We ran vdW-DF2 on Bi substituting for Te (next to 2 Pb and 4 Sn) in PbSnTe2 (space group P4/mmm) (1 in 16) (remark: doubtful: it includes the strain energy of another functional's geometry) and found that its substitution energy E_sub is 1.50 eV.
We ran DFT (LDA) on a (100)-oriented surface of Zn5S4Te (space group I-4m2) (3.9 Å film) and found that its surface formation energy is 0.47 J/m².
We ran DFT-PBEsol on the (11-20) surface of Pr2O2Se (space group P-3m1) (3.9 Å film) and found that its avg. NN distance r_NN is 2.310 Å, its extent of the slab's atomic coordinates along the surface normal is 2.291 Å and its minimum distance between any two atoms is 2.147 Å.
When Sn replacing Sc in Ge2Sc2Te5 (space group P-3m1) (1 in 8) is calculated with MACE-MPA-0 (machine-learned potential) (remark: doubtful: it includes the strain energy of another functional's geometry), the substitution energy E_sub is 2.13 eV.
When a (100)-oriented surface of TeSe5 (space group C2) (15.8 Å film) is calculated with PBE0@PBE (remark: doubtful: the step to a band edge, which was taken from another method's bands, may not hold here), the VBM depth below vacuum is 6.13 eV.
We ran DFT-PBEsol on a (10-10)-oriented surface of Ti2Ga (space group P63/mmc) (11.6 Å film) and found that its work function is 3.91 eV.
We ran PBE+D3(BJ) on Ni3TeP3Cl3 (space group R3) and found that its calculated E_gap is 0.00 eV.
When the (11-20) surface of CoNiGe2Si2 (space group R3m) (3.9 Å film) is calculated with DFT-PBE, the density of states N(E) averaged over approximately E_F ± 0.2 eV is 0.550 states/eV per atom.
When a 2D sheet of MoTeSe (space group C2/m) (1 layer) is calculated with rev-vdW-DF2, the ΔE_f is -0.38 eV/atom.
When a sheet of In3AlGa2S3Se3 is calculated with DFT (r2SCAN) (remark: doubtful), the electron affinity (EA) is 3.65 eV.
Measurements on TiN (Fm-3m) find a work function of 4.7 eV. We ran DFT-PBE on a (001)-oriented surface of titanium nitride (TiN) (4.3 Å film) and found that its work function is 2.59 eV.
When the (001) surface of RuNi3 (space group Pmmn) (8.6 Å film) is calculated with SevenNet-l3i5 (machine-learned potential), the surface formation energy is 2.38 J/m².
When WIrO4 (space group Cmmm) is calculated with DFT-PBE, the lowest q = 0 optical phonon frequency ν_opt (minus sign if imaginary) is 109.8 cm⁻¹.
When S replacing Sn in SiSn (space group Pmma) (1 in 16) is calculated with DFT-PBE, the substitution energy E_sub is -0.79 eV.
When a (001)-oriented surface of Co3Cu2 (space group Immm) (6.1 Å film) is calculated with DFT (LDA), the avg. NN distance r_NN is 2.326 Å, the extent of the slab's atomic coordinates along the surface normal is 4.583 Å and the minimum distance between any two atoms is 2.292 Å.
When a neutral H interstitial in layered hexagonal AlN (space group P63/mmc) (48-atom cell) is calculated with DFT-PBEsol, the maximum host-atom displacement Δr_max is 0.087 Å.
When a neutral B vacancy (site 1 of 2) in GaBSb2 (space group P3m1) (32-atom cell) is calculated with DFT-PBE, the density of states N(E) averaged over approximately E_F ± 0.4 eV is 0.155 states/eV per atom.
We ran MACE-MPA-0 (machine-learned potential) on a sheet of PtSeTe (space group P3m1) (1 layer) (remark: doubtful: it includes the strain energy of another functional's geometry) and found that its ΔE_f is -0.35 eV/atom.
We ran DFT-PBE on a 2D sheet of MoVS4 and found that its a-axis lattice constant is 3.185 Å, its unit-cell edge length b is 5.533 Å, its avg. NN distance r_NN is 2.369 Å, its thickness d from the bottommost to the topmost atom is 3.054 Å and its mean bond length at the V site for 6-fold coordination is 2.361 Å.
We ran RPBE on In8SbP3As4 (space group R3m) (remark: doubtful: it includes the strain energy of another functional's geometry) and found that its energy of mixing ΔE_mix (reference states: In2PAs and In2SbAs, both in space group R3m) is 10.87 meV atom⁻¹.
We ran DFT (LDA) on nickel trialuminide (NiAl3) (space group C2/m) and found that its average volume per atom is 13.3 Å³/atom.
We ran MS2 on the (0001) surface of hcp Al (space group P63/mmc) (4.7 Å film) (remark: doubtful) and found that its density of states N(E) averaged over approximately E_F ± 0.2 eV is 0.600 states/eV per atom.
We ran DFT-PBEsol on a neutral N vacancy in Zr4Al2CN (space group P-3m1) (32-atom cell) and found that its average outward breathing displacement of the defect's nearest neighbours is 0.061 Å and its maximum host-atom displacement Δr_max is 0.063 Å.
When the (100) surface of Al5PAs4 (space group Imm2) (4.0 Å film) is calculated with DFT (r2SCAN) (remark: doubtful: it includes the strain energy of another functional's geometry), the surface formation energy is 0.71 J/m².
Experiment gives MoTe2 (P21/m) a band gap of 0.01 eV (film, 1 layer, Arrhenius fit of resistance near charge neutrality). We ran WC on a 2D sheet of beta-molybdenum ditelluride (1 layer) and found that its calculated E_gap is 0.00 eV.
We ran DFT-PBE on the (110) surface of anatase TiO2 (space group I41/amd) (5.4 Å film) and found that its avg. NN distance r_NN is 1.824 Å, its extent of the slab's atomic coordinates along the surface normal is 4.398 Å and its minimum distance between any two atoms is 1.796 Å.
We ran DFT (LDA) on Pb5S4Se (space group I4/mmm) and found that its average volume per atom is 25.6 Å³/atom.
Measurements on Si0.5Ge0.5 (alloy, amorphous) find an optical gap of 1.43 eV (film, hydrogenated a-Si,Ge:H, about 50 at.% Ge, magnetron sputtered, Tauc plot). We ran DFT-PBEsol on In replacing Si in zinc-blende SiGe (6.25% In) and found that its calculated largest E_g near the Fermi energy is 0.346 eV and its calculated HOMO-LUMO gap is 0.000 eV.
We ran DFT-PBE on Br replacing S in Cd4Se3S (space group P-43m) (1 in 4) and found that its calculated largest E_g near the Fermi energy is 0.550 eV and its calculated HOMO-LUMO gap is 0.000 eV.
When a (11-20)-oriented surface of In2AsSb (space group P3m1) (4.4 Å film) is calculated with DFT-PBEsol, the avg. NN distance r_NN is 2.638 Å, the extent of the slab's atomic coordinates along the surface normal is 3.091 Å and the minimum distance between any two atoms is 2.589 Å.
When a (110)-oriented surface of low-cristobalite gallium phosphate (5.0 Å film) is calculated with HSE06@PBE, the electron affinity (EA) is 3.33 eV.
We ran PET-OMat-S (machine-learned potential) on a neutral Li vacancy (next to 1 Br and 5 Cl) in Li4Cl3Br (space group Cmmm) (32-atom cell, from the pure elements) and found that its formation energy is 3.44 eV.